YB2C (#166) by DFT-r2SCAN => V/N 11.3 Å^3/atom
AgSr2AuO4 (C2/m) by DFT-HSE06 => net magnetic moment μ 0.00 Bohr magnetons per atom
EuZn2Sb2 (#164), U: 5, valence: 2 by r2SCAN+U, with Eu²⁺ and U = 5 eV => r2SCAN+U energy of the highest occupied 4f state -1.8 eV, position of the lowest unoccupied 4f level (r2SCAN+U) 8.7 eV
CsNi3S4 (#191) by DFT-PBE => V/N 24.5 Å^3/atom
Ni9Si4B2 (#121) by DFT-r2SCAN => crystallographic density Dx 7.25 g/cc, E_coh per atom 5.32 eV/atom, N(EF) 0.33 per eV per atom
Lu2In2Zr3O12 (P1) by DFT-r2SCAN => calculated min. direct gap 3.92 eV
iron orthotantalate (FeTaO4) (#109) by G₀W₀@HSE06 => minimum spin-conserving direct band gap (HSE06+G0W0) 4.29 eV, CBM exchange splitting (G0W0, HSE06 starting point) 0.00 eV, HSE06+G0W0 band gap 4.21 eV, VBM exchange splitting ΔEex (G₀W₀/HSE06) 0.00 eV
nitrogen monoxide (NO) (#63) by r2SCAN+D4 => largest local moment 0.23 μB, magnetization 0.00 T, unsigned degree of spin polarisation at EF 0.0 %, ferromagnetic stabilization energy relative to the lowest competing magnetic order -3 meV per magnetic atom
Cs3AgTe2 (R-3m) by r2SCAN+rVV10 => crystallographic density Dx 4.34 g/cc, E_hull (compound itself excluded from the hull) 35 meV/atom, E_coh per atom 2.73 eV/atom
Li2AlO2F (#164) by DFT-r2SCAN => net magnetic moment μ 0.00 Bohr magnetons per atom
TlCuTe4 (P212121) by DFT-HSE06 => calculated band gap 0.65 eV
caesium silver iron chloride (Cs2AgFeCl6) (#225) by DFT-HSE06 => V/N 27.9 Å^3/atom
Nb2Se3S (#160) by optB86b-vdW => V/N 21.1 Å^3/atom
La2O(CN2)2 (C2/c) by DFT-r2SCAN => E_f -1.47 eV/atom
MgFe4MoO8 (P-1) by r2SCAN+U => net magnetic moment μ 0.00 Bohr magnetons per atom
Sc2IrAg (#225) by DFT-PBE => E_f -0.66 eV/atom
zinc germanium diarsenide (ZnGeAs2) (#115) by DFT-HSE06 => calculated band gap 0.14 eV; vs expt.: ZnGeAs2 (I-42d): band gap 1.15 eV
ThAsTe (#14) by DFT-PBE => crystallographic density Dx 8.66 g/cc, E_hull (compound itself excluded from the hull) 13 meV/atom, E_coh per atom 5.06 eV/atom, N(EF) 0.20 per eV per atom
HfPdSb (#62) by DFT-r2SCAN => crystallographic density Dx 11.64 g/cc, E_coh per atom 4.96 eV/atom, N(EF) 0.33 per eV per atom
Sc6Be16Ge7 (Fm-3m) by DFT-r2SCAN => V/N 12.7 Å^3/atom
LaAgOSe (#67) by DFT-r2SCAN => crystallographic density Dx 6.75 g/cc, E_hull (compound itself excluded from the hull) 22 meV/atom, E_coh per atom 5.24 eV/atom
L21 Co2TiGa by DFT-r2SCAN => G-modulus 110 GPa, Young's modulus 274 GPa
K3Lu(O2)3 (#155) by DFT-HSE06 => V/N 32.8 Å^3/atom
LiMgAlH6 (#146) by DFT-r2SCAN => crystallographic density Dx 1.28 g/cc, E_hull (compound itself excluded from the hull) 29 meV/atom, E_coh per atom 2.54 eV/atom